Computed values

## Ag2InAlS2Se2 (P1)
DFT-PBEsol results
V/N: 24 Å3/atom

## PtCd₅ intermetallic (Cmmm)
SevenNet-l3i5 (machine-learned potential) results
V/N: 20 Å3/atom

## Ag₃SbO₄ (P-43n), -2% strain applied along the [110] axis
HSE12 results
V/N: 16 Å3/atom

## Hg3Be2Se5 (R3m)
optPBE-vdW results
V/N: 25 Å3/atom

## K2NiF4-type Rb₂MgF₄, +3% strain applied along the [100] axis
DFT-r2SCAN results
V/N: 16 Å3/atom

## InNiSn intermetallic (F-43m)
PET-OMat-S (machine-learned potential) results
V/N: 20 Å3/atom

## kotulskite (PdTe) (P6₃/mmc), biaxially strained by -2.4% in the (10-10) plane
DFT-PBEsol results
V/N: 21 Å3/atom
experiment: unstrained PdTe (P63/mmc): volume = 21.17 Å³/atom (diffraction)

## BeHgGeTe₄ (I-4)
DFT-r2SCAN results
V/N: 31 Å3/atom